formula & space group & case & theory & remark & result & experimental value \\
\hline
YAlSi & I41md & - & DFT (r2SCAN) & - & N(E) within ~0.2 eV of E_F 0.114 states/eV per atom & - \\
L21 TiCo2Al & - & +2.4% biaxial strain in the (001) plane & TASK & doubtful & N(E) within ~0.2 eV of E_F 0.299 states/eV per atom; ⟨v_F⟩ 4.618 10⁵ m/s; DOS spin polarization near E_F 73.37 %; maximum site-projected spin moment 0.981 Bohr magnetons & unstrained TiCo2Al (Fm-3m): ordered moment = 0.35 μB (for Co) \\
CaMgGa3 & I-4m2 & - & DFT (PBEsol) & - & electrical resistivity at 300 K 15 micro-ohm cm & - \\
Ti4IrAu & P4/mmm & - & optB88-vdW & - & cell volume per atom 16 Å³/atom & - \\
Ag3AsO4 (silver arsenate) & P-43n & +3% biaxial strain in the (001) plane, other dimensions held & DFT (PBEsol) & - & calculated bandgap energy 0.0 eV & unstrained Ag3AsO4 (P-43n): band gap = 1.55 eV (powder, diffuse reflectance) \\
In4NSb3 & R3m & - & DFT (PBEsol) & - & ΔE_f 0.2 eV atom⁻¹ & - \\
Rb2Na2MgZn3As4 & Fmm2 & at 4.5 GPa & PET-OMat-S+D3(BJ) (machine-learned potential) & - & lowest optical phonon frequency at Γ (imaginary shown as negative) 76.64 cm⁻¹ & - \\
baddeleyite-type titanium dioxide & P21/c & +1.5% biaxial strain in the (001) plane & hybrid DFT (HSE06) & - & calculated bandgap energy 4.0 eV & unstrained TiO2 (anatase, I41/amd): band gap = 3.23 eV \\
antiperovskite Sr3SnO & - & +2.4% biaxial strain in the (001) plane & N12 & without LO-TO splitting & highest optical phonon frequency at Γ 275 cm⁻¹ & - \\
In4GaP4As & Imm2 & - & r²SCAN+SOC & doubtful: it includes the strain energy of another functional's geometry & ΔE_f -0.4 eV atom⁻¹ & - \\
Ti2VSn & Ama2 & - & DFT (r2SCAN) & - & cell volume per atom 17 Å³/atom & - \\
bcc tungsten & - & +1% uniaxial strain along [111], other dimensions held & TM & - & N(E) within ~0.2 eV of E_F 0.425 states/eV per atom; ⟨v_F⟩ 8.027 10⁵ m/s; direction-averaged ω_p 7.260 eV; in-plane Drude plasma frequency 7.282 eV; bare c-axis plasma frequency ω_p,c 7.217 eV; direction-averaged ρλ 9.069 10⁻¹⁶ Ω m² & W (Im-3m): product of resistivity and mean free path = 10.1 10⁻¹⁶ Ω m² (film, by Fuchs' model, Fuchs-Sondheimer fit of resistivity against thickness); unstrained W (Im-3m): plasma energy = 6.2 eV (295 K, Drude fit), plasma energy = 6.41 eV (Drude fit by eye to infrared optical constants) \\
Ba3SiO5 (tribarium silicate) & P-43m & - & hybrid DFT (HSE06) & - & cell volume per atom 18 Å³/atom & Ba3SiO5 (I4/mcm): volume = 16.62 Å³/atom (diffraction) \\
Ba2TiGeO6 & Fm-3m & - & DFT (PBEsol) & - & lowest optical phonon frequency at Γ (imaginary shown as negative) 139.7 cm⁻¹; mean clamped-ion dielectric constant 5.661; direction-averaged n(0) 2.379; signed birefringence (n_ε − n_ω) 0.000 & - \\
Nb4ZnGeC2 & P-6m2 & - & rSCAN & doubtful: it includes the strain energy of another functional's geometry & ΔE_f -0.6 eV atom⁻¹ & - \\
α-GeTe & R3m & - & WC & - & cell volume per atom 26 Å³/atom & GeTe (Fm-3m): volume = 26.81 Å³/atom (diffraction) \\